DFT results

At the HSE06+BSE level, FrAgSnCl2F4 (C2) (+1.6% biaxial strain in the (001) plane) shows an E$_{b}$ (lowest direct exciton) of 2.136 eV.
According to SevenNet-0 (machine-learned potential), HIOSr (P6$_{3}$mc) has an average volume per atom of 23.5 Å^3/atom.
According to PET-OMAD-S (machine-learned potential), AsPtSbSr (Cm) has a polycrystalline shear modulus in the Voigt-Reuss-Hill approximation of 21.44 GPa, a Young's modulus (Voigt–Reuss–Hill average) of 58.61 GPa, a highest Γ-point phonon frequency of the simulation cell of 213.4 cm⁻¹, an energy relative to the Amm2 ordering of 4.345 meV per atom, a VRH Poisson's ratio of 0.367 and a speed of sound (longitudinal, polycrystalline) of 3.511 km/s.
At the rev-vdW-DF2 level, AsPbRh$_{2}$ (Pmc2$_{1}$) shows a D(E) averaged from about 0.2 eV below to about 0.2 eV above E$_{F}$ of 0.321 states/eV per atom.
According to r²SCAN, CaFO (C2/m) (+3.6% biaxial strain in the (001) plane, other dimensions held) has a half-trace of the in-plane stress tensor (compression negative) of 6.473 GPa.
According to BEEF-vdW, rutile VO2 (P42/mnm) (spins up-up-down-down) has a D(E) averaged from about 0.4 eV below to about 0.4 eV above E$_{F}$ of 0.713 states/eV per atom, a maximum site-projected spin moment of 0.866 μB and a ΔE vs. the state converged from a ferromagnetic initial guess of 67.69 meV per V atom.
At the PET-OMat-S (machine-learned potential) level, S$_{3}$W (Pm-3m) (+0.5% uniaxial strain along [111]) shows an average volume per atom of 25.7 Å^3/atom.
At the GGA-PBEsol level, NbSe$_{5}$Ta (P4/nmm) shows a polycrystalline shear modulus in the Voigt-Reuss-Hill approximation of 14.72 GPa, a Young's modulus (Voigt–Reuss–Hill average) of 39.99 GPa, a c$_{11}$ of 68.71 GPa, a c$_{12}$ of 42.92 GPa, a c$_{13}$ of 32.80 GPa and a c$_{33}$ of 70.41 GPa.
At the G0W0+BSE level, Cl$_{2}$I$_{2}$K$_{2}$Mg (I4/mmm) (at 2 GPa) shows a R at 589 nm of 9.383 % and a n(589 nm) of 1.883.
According to HSE06, Au$_{3}$Cr (Pm-3m) (+2% biaxial strain in the (001) plane) has a net spin moment of 1.18 μ_B/atom.
In experiments on Hf0.5Ti0.5O2 (orthorhombic, Pbcn), the optical gap is 3.42 eV (film, as deposited, indirect allowed transition, XPS Hf:Ti 0.48:0.52, optical absorption). According to HSE06, ordered Hf$_{0.5}$Ti$_{0.5}$O$_{2}$ (Pm) has a calculated band gap E$_{g}$ of 3.92 eV.
According to r²SCAN, Rh (R-3m) (at 1.5 GPa) has a D(E) averaged from about 0.2 eV below to about 0.2 eV above E$_{F}$ of 1.476 states/eV per atom and a mean Fermi speed of 4.130 10⁵ m/s.
According to r²SCAN+rVV10, CFI$_{3}$ (Pnma) (at 1.5 GPa) has a calculated smallest direct gap of 1.916 eV.
According to rVV10, CaPb2Br6 (R-3m) has a calculated band gap E$_{g}$ of 2.35 eV.
According to GW (G0W0@PBEsol), C$_{10}$H$_{16}$N$_{4}$O$_{4}$ (P2$_{1}$/c) has a calculated smallest direct gap of 6.000 eV.
According to PET-MAD-S 1.6 (machine-learned potential), AgBaBr$_{6}$ (C2/m) (remark: without LO-TO splitting) has a highest optical phonon frequency at Γ of 222 cm⁻¹.
In the lab, TiSe2 (1T, normal state (1x1x1), P-3m1) shows a band gap of 0.08 eV (300 K, ARPES). According to PBEsol+DMFT, TiSe2 (P63/mmc) has a calculated band gap E$_{g}$ of 0.00 eV.
According to LDA, Al$_{2}$CoPt (P2$_{1}$) (+1.5% uniaxial strain along [100]) has a D(E) averaged from about 0.2 eV below to about 0.2 eV above E$_{F}$ of 0.759 states/eV per atom and a maximum site-projected spin moment of 0.000 μB.
According to LDA+SOC, FeSn$_{2}$ (Fddd) has a net spin moment of 0.57 μ_B/atom.
At the GGA-PBEsol level, Bi$_{2}$FeO$_{6}$ (Pnnm) shows a ΔH$_{f}$ of -1.16 eV per atom.
According to HSE03, BaCu$_{2}$P$_{2}$Sn (P-3m1) has a D(E) averaged from about 0.2 eV below to about 0.2 eV above E$_{F}$ of 0.187 states/eV per atom.
According to vdW-DF3-opt1, BiP$_{2}$SbTe$_{6}$ (Cm) (-3% biaxial strain in the (100) plane) has a D(E) averaged from about 0.2 eV below to about 0.2 eV above E$_{F}$ of 0.060 states/eV per atom, a strain energy per atom of 12.15 meV per atom and a half-trace of the in-plane stress tensor (compression negative) of -2.167 GPa.
Experimentally, GeOSr3 (Pnma) has a = 7.133, b = 10.097, c = 7.145 Å (diffraction, on the paper's own axes). At the r²SCAN level, antiperovskite GeOSr$_{3}$ (Pnma) (-2.4% uniaxial strain along [010]) shows a unit-cell parameter a of 7.191 angstrom, a length of lattice vector b of 9.883 angstrom, a c-axis lattice parameter of 7.187 angstrom, a D$_{calc}$ of 4.571 g/cc, an average nearest-neighbor distance of 2.669 angstrom and a shortest center-to-vertex distance in the Sr coordination polyhedron of 2.512 angstrom.
According to SevenNet-l3i5 (machine-learned potential), Br$_{6}$ITl (R-3m) (remark: without LO-TO splitting) has a highest optical phonon frequency at Γ of 147 cm⁻¹.
At the r²SCAN level, NiS$_{4}$Y$_{5}$ (I4/m) shows a ΔH$_{f}$ of -1.92 eV per atom.
At the GGA-PBEsol level, AuCuGe$_{2}$La (I-4m2) shows a c$_{33}$ of 172.8 GPa, a c$_{44}$ of 35.64 GPa, a VRH Poisson's ratio of 0.325, a speed of sound (longitudinal, polycrystalline) of 4.130 km/s, a transverse wave speed c$_{T}$ in a polycrystalline solid of 2.102 km/s and a Debye temperature Θ$_{D}$ from the average sound velocity of 262.8 K.
At the TASK level, Ac$_{2}$Cl$_{2}$Si (P-3m1) shows a calculated band gap E$_{g}$ of 1.33 eV.
According to GGA-PBEsol, La4SiSbTe2 (Imma) has an average volume per atom of 32.0 Å^3/atom.
When NiF2 (P42/mnm) is measured, the ordered moment is 1.99 μB (for Ni, at a low temperature). According to PBEsol+SOC, PdF2-type NiF2 (Pa-3) (spins parallel) has a maximum site-projected spin moment of 1.691 μB and a largest orbital moment magnitude on any atom of 0.170 μB.
In the lab, InN (P63mc) shows a = 3.545, c = 5.703 Å (wurtzite) and a density of 6.81 g/cm³ (298 K). According to r²SCAN, InN has a unit-cell parameter a of 3.548 angstrom, a c-axis lattice parameter of 5.722 angstrom, a D$_{calc}$ of 6.861 g/cc, an average nearest-neighbor distance of 2.161 angstrom, a shortest center-to-vertex distance in the In coordination polyhedron of 2.161 angstrom and a maximum first-shell In–neighbour separation r$_{max}$ of 2.171 angstrom.
In experiments on unstrained Co2Ge2U (I4/mmm), the volume is 15.81 Å³/atom (diffraction). According to LDA, Co$_{2}$Ge$_{2}$U (I4/mmm) (+0.8% biaxial strain in the (001) plane) (remark: doubtful: the cell isn't fully relaxed) has an average volume per atom of 15.0 Å^3/atom.
At the r²SCAN level, Ta4RhFe3 (P4/mmm) (+2.25% shear strain between [100] and [001]) shows a calculated band gap E$_{g}$ of 0.00 eV.